{"compound": "MoZr2TiN4", "space_group": "Pmm2", "method": "PET-OMat-S (machine-learned potential)", "volume [Å³/atom]": 11.0}
{"compound": "monoclinic titanium molybdenum sulfide TiMoS4", "space_group": "Pm, #6", "method": "HSE06+D3(BJ)", "volume [Å³/atom]": 17.0}
{"compound": "tetragonal scandium copper oxide ScCu2O4", "space_group": "I41/a, #88", "method": "DFT (PBEsol)", "volume [Å³/atom]": 9.8}
{"compound": "Hf3SiO8", "space_group": "I-42m", "method": "HSE06 hybrid DFT", "volume [Å³/atom]": 10.5}
{"compound": "tetragonal In2GaAsSb2", "space_group": "P-4m2, #115", "method": "r2SCAN meta-GGA", "volume [Å³/atom]": 30.8}
{"compound": "hexagonal molybdenum(VI) oxide", "space_group": "P63, #173", "method": "r2SCAN meta-GGA", "volume [Å³/atom]": 12.2, "expt.": "MoO3 (Pnma): volume = 12.69 Å³/atom (diffraction)"}
{"compound": "orthorhombic rubidium arsenide RbAs", "space_group": "Cmcm, #63", "method": "DFT-LDA", "volume [Å³/atom]": 32.4, "expt.": "RbAs (P212121): volume = 34.27 Å³/atom (diffraction)"}
{"compound": "tetragonal yttrium cobalt platinum boride Y2CoPtB", "space_group": "P4/mmm, #123", "method": "HSE06 hybrid DFT", "volume [Å³/atom]": 18.3}
{"compound": "BaZnO2", "space_group": "Cmcm", "system": "at 15 GPa", "method": "PET-OMat-S (machine-learned potential)", "volume [Å³/atom]": 14.2, "expt.": "BaZnO2 (P3121) at ambient pressure: volume = 17.00 Å³/atom (diffraction)"}
{"compound": "HfRu2Ge", "space_group": "P4/mmm", "method": "DFT (PBEsol)", "volume [Å³/atom]": 14.8}
{"compound": "cubic cesium potassium gold chloride CsK3AuCl3", "space_group": "Pm-3m, #221", "system": "-1.5% (111) biaxial strain", "method": "PET-OMat-S (machine-learned potential)", "volume [Å³/atom]": 37.5}
{"compound": "rhombohedral B2NSb", "space_group": "R3m, #160", "method": "MS0", "volume [Å³/atom]": 12.1}
{"compound": "InAlN2", "space_group": "P-4m2", "system": "at 6 GPa", "method": "PET-MAD-S 1.6 (machine-learned potential)", "volume [Å³/atom]": 12.4}
{"compound": "cubic magnesium indium nitride Mg3InN", "space_group": "Pm-3m, #221", "method": "OFR2", "volume [Å³/atom]": 16.3}
{"compound": "monoclinic strontium tin arsenide SrSn2As2", "space_group": "C2/m, #12", "method": "HSE06 hybrid DFT", "volume [Å³/atom]": 28.0, "expt.": "SrSn2As2 (R3m): volume = 27.27 Å³/atom (diffraction)"}
{"compound": "SrCuO2", "space_group": "Cmcm", "system": "-2% biaxial strain in the (010) plane", "method": "optPBE-vdW", "volume [Å³/atom]": 14.4}